DFT results

orthorhombic Os-Au compound OsAu₅ (space group Cmmm) by MACE-MPA-0 (machine-learned potential) (remark: without LO-TO splitting) → top zone-centre optical mode 139 cm-1
Ga2Al2PAs3 (space group Pmm2) by r²SCAN (remark: without LO-TO splitting) → top zone-centre optical mode 424 cm-1
tetragonal Bi₂GeS (space group I4̄2d) by r²SCAN (remark: without LO-TO splitting) → top zone-centre optical mode 196 cm-1
L21 SnCo₂Mn, under uniaxial strain of +3% in the [110] direction by SevenNet-l3i5 (machine-learned potential) (remark: without LO-TO splitting) → top zone-centre optical mode 213 cm-1
rhombohedral MoGeO₂ (space group R3̄m), -3% [112̄0] uniaxial strain, lateral dimensions fixed by PBEsol (remark: without LO-TO splitting) → top zone-centre optical mode 601 cm-1
cubic HgZn₃Te₄ (mercury zinc telluride) (space group P4̄3m) by HSE06 (remark: without LO-TO splitting) → top zone-centre optical mode 172 cm-1
monoclinic Zn₃MgTeSe₃ (space group Pm) by r²SCAN (remark: without LO-TO splitting) → top zone-centre optical mode 304 cm-1
tetragonal Li₂NaNbSe₄ (lithium sodium niobium selenide) (space group I4̄2m) by PBEsol (remark: doubtful: the cells may differ in a second way, such as a distortion that only some of them made, so their differences needn't come from the stated change; without LO-TO splitting) → top zone-centre optical mode 322 cm-1
rhombohedral ZnIn₂TiO₆ (zinc indium titanium oxide) (space group R3), -4.5% [0001] uniaxial strain, lateral dimensions fixed by PBEsol (remark: without LO-TO splitting) → top zone-centre optical mode 684 cm-1
trigonal ZnCd₃S₃Se (space group P3m1) by LDA (remark: without LO-TO splitting) → top zone-centre optical mode 333 cm-1
CaInAlGe2 (space group P3m1) by PET-OMAD-S (machine-learned potential) (remark: without LO-TO splitting) → top zone-centre optical mode 265 cm-1
tetragonal TmAgSe₂ (thulium silver selenide) (space group P4̄2₁m) by MACE-MPA-0 (machine-learned potential) (remark: without LO-TO splitting) → top zone-centre optical mode 184 cm-1
stannite SnHgCu₂Te₄ by PBEsol (remark: without LO-TO splitting) → top zone-centre optical mode 184 cm-1
monoclinic BiSbTe₃ (space group P2/m), pressure: 0.5 GPa by r2SCAN+D3(BJ) (remark: without LO-TO splitting) → top zone-centre optical mode 163 cm-1 [experiment: BiSbTe3 (alloy, R-3m) at ambient pressure: highest zone-centre phonon 155.5 cm⁻¹ (Raman)]
Sn2Ge2STe2Se (space group Pm) by rev-vdW-DF2 (remark: without LO-TO splitting) → top zone-centre optical mode 232 cm-1
tetragonal Ag-Cu-Au-Sn compound AgCu₂AuSn₂ (space group I4mm), strained +5.4% in shear between [110] and [001] by r²SCAN (remark: without LO-TO splitting) → top zone-centre optical mode 174 cm-1
orthorhombic CuGeO₃ (space group Pmma), -0.5% equibiaxial strain in (001) by MACE-MPA-0+D3(BJ) (machine-learned potential) (remark: not the ground state; without LO-TO splitting) → top zone-centre optical mode 707 cm-1 [experiment: unstrained CuGeO3 (orthorhombic, Pmma): highest zone-centre phonon 880 cm⁻¹ (powder, 300 K, FT-Raman spectroscopy)]
NiAs-type CrS (space group P63/mmc), on the lattice of NbS by HSE06 (remark: doubtful; without LO-TO splitting) → top zone-centre optical mode 286 cm-1
orthorhombic GaIn₃SbAs₃ (space group Amm2), +3.6% equibiaxial strain in (100) by r²SCAN (remark: without LO-TO splitting) → top zone-centre optical mode 209 cm-1
LiMgCuSn (space group F-43m) by HSE06 (remark: without LO-TO splitting) → top zone-centre optical mode 347 cm-1
hexagonal HfSe (hafnium selenide) (space group P6₃/mmc), at the lattice parameters of TiSe by r²SCAN (remark: without LO-TO splitting) → top zone-centre optical mode 263 cm-1
Rb4PbP2 (space group R-3m) by LDA (remark: without LO-TO splitting) → top zone-centre optical mode 235 cm-1
CdSc3O (space group Pm-3m) by BLYP (remark: without LO-TO splitting) → top zone-centre optical mode 412 cm-1
hexagonal LaCuO₂ (lanthanum copper oxide) (space group P6₃/mmc) by HISS (remark: without LO-TO splitting) → top zone-centre optical mode 724 cm-1 [experiment: LaCuO2 (3-layer polytype, R-3m): highest zone-centre phonon 652 cm⁻¹ (powder, Raman)]
tetragonal Ba₄PbTe₅ (barium lead telluride) (space group I4/mmm) by PBEsol (remark: without LO-TO splitting) → top zone-centre optical mode 129 cm-1
orthorhombic Ti-Ir compound Ti₅Ir (space group Cmmm) by PBEsol (remark: without LO-TO splitting) → top zone-centre optical mode 277 cm-1
rhombohedral FeBiO₃, -1% equibiaxial strain in (101̄0) by PET-OMat-S (machine-learned potential) (remark: without LO-TO splitting) → top zone-centre optical mode 630 cm-1 [experiment: unstrained FeBiO3 (rhombohedral R3c): highest zone-centre phonon 525 cm⁻¹ (bulk sample, E mode, Raman spectroscopy)]
Fe2P-type Pd₂Ge by PBEsol (remark: without LO-TO splitting) → top zone-centre optical mode 245 cm-1
trigonal BaPtWO₆ (barium platinum tungsten oxide) (space group P312) by r2SCAN+D3(BJ) (remark: without LO-TO splitting) → top zone-centre optical mode 765 cm-1
rhombohedral Ru-Pt-Al compound RuPt₂Al₄ (space group R3̄m), +2% [0001] uniaxial strain, lateral dimensions fixed by PET-OMAD-S (machine-learned potential) (remark: without LO-TO splitting) → top zone-centre optical mode 337 cm-1
tetragonal ScCuSe₂ (scandium copper selenide) (space group P4̄2₁m), at the lattice parameters of ScCuS₂ by r²SCAN (remark: without LO-TO splitting) → top zone-centre optical mode 313 cm-1
triclinic ZnMgSi₂Sb₃P (space group P1), under uniaxial strain of -1.6% in the [001] direction by r²SCAN (remark: without LO-TO splitting) → top zone-centre optical mode 440 cm-1